Computed values

Formula  Symmetry  System  observed  Theory  Remark  Result
rock-salt ZnO  Fm-3m  -  ZnO (P63mc): volume = 11.80 Å³/atom (diffraction)  SevenNet-l3i5 (machine-learned potential)  -  volume 10.2 Å³ per atom
2H-silicon carbide  -  (11-20)-oriented surface, 6.2 Å film, hydrogen-capped  bulk SiC (2H, P63mc): band gap = 3.2 eV  DFT (LDA)  -  theoretical band gap 3.27 eV
CdHgSe2  P3m1  (11-20) surface, 4.3 Å film  -  DFT-PBEsol  -  ionization energy 5.64 eV
W2MoCrN4  No. 156  neutral Mo vacancy defect, 32-atom cell  -  DFT-PBE  doubtful  density of states within about 0.4 eV of the Fermi level 0.452 states/eV per atom; spin polarisation near the Fermi level 6.53 %; net spin moment of the cell 0.607 μB; largest spin moment on one atom 2.165 μB
CdSiAs2 (cadmium silicon arsenide)  No. 160  (11-20)-oriented surface, 8.3 Å film  CdSiAs2 (chalcopyrite, I-42d): electron affinity = 3.85 eV  DFT (LDA)  -  electron affinity 4.65 eV
Hf4NbC5  I4/mmm  (110) surface, 6.9 Å film  -  DFT-r2SCAN  doubtful: it includes the strain energy of another functional's geometry  surface energy 1.77 J/m²
Al3PAs2  No. 9  (010)-oriented surface, 17.9 Å film  -  DFT-PBEsol  -  ionization energy 5.43 eV
monoclinic gallium(III) oxide  -  (100)-oriented surface, 6.0 Å film  electron affinity = 4 eV (single crystal, (100) face, photoemission spectroscopy)  DFT-PBEsol  -  electron affinity 4.87 eV
SrZn2N2  No. 10  (110)-oriented surface, 5.1 Å film  -  r2SCAN+D3(BJ)  -  density of states within about 0.2 eV of the Fermi level 0.058 states/eV per atom
W2Mo2Se6TeS  -  2D sheet  -  DFT (LDA)  doubtful: it includes the strain energy of another functional's geometry  energy of mixing from WMoSe3Te and WMoSe3S as such sheets -4.659 meV/atom
Ca2PbO4 (calcium plumbate)  No. 55  (010)-oriented surface, 19.8 Å film  bulk Ca2PbO4 (orthorhombic, Pbam): band gap = 2.94 eV (powder)  r2SCAN+rVV10  -  theoretical band gap 1.99 eV
MgPbO2  No. 99  2D sheet, 2 layers  -  rev-vdW-DF2  doubtful  electron affinity 2.80 eV
TaNbCN  No. 25  -  -  DFT-PBEsol  -  density of states within about 0.4 eV of the Fermi level 0.522 states/eV per atom
TiAl2  -  (010)-oriented slab, about 12 Å thick, with Ir for the outermost Al  -  WC  -  density of states within about 0.2 eV of the Fermi level 0.773 states/eV per atom
YN (yttrium nitride)  -  (001)-oriented slab, about 7 Å thick, with Sc for the outermost Y  -  HSE03  -  theoretical smallest direct gap 1.012 eV
Li3PS2Se2  No. 42  (110)-oriented surface, 14.4 Å film  -  DFT-PBEsol  -  ionization energy 5.97 eV
Ga2Al2As3Sb  No. 5  P atom occupying an As lattice site (site 1 of 2), 1 in 12  -  DFT-r2SCAN  doubtful: it includes the strain energy of another functional's geometry  substitution energy -0.13 eV
GeSiN2O  No. 4  neutral Li interstitial defect, 30-atom cell, from the pure elements  -  SevenNet-0 (machine-learned potential)  -  formation energy -1.15 eV
Sr2TiSnO6  No. 225  -  -  DFT-r2SCAN  doubtful: it includes the strain energy of another functional's geometry  energy of mixing from SrTiO3 and SrSnO3 in the Pm-3m structure -1.125 meV/atom
Na2BrF  No. 123  (110)-oriented surface, 14.0 Å film  -  HSE06@PBE  -  theoretical band gap 5.95 eV
ScInGeSiO7  P1  neutral O vacancy (site 3 of 7), 33-atom cell  -  DFT-PBEsol  -  largest shift of a host atom 0.722 Å
YScIn2N4  No. 10  -  -  DFT (LDA)  -  volume 12.4 Å³ per atom
NiNbO4  No. 13  (001)-oriented surface, 9.9 Å film  -  optB88-vdW  doubtful: it includes the strain energy of another functional's geometry  surface energy 1.29 J/m²
W2MoSi6  No. 71  -  -  SevenNet-0 (machine-learned potential)  without LO-TO splitting  highest zone-center phonon 348 cm⁻¹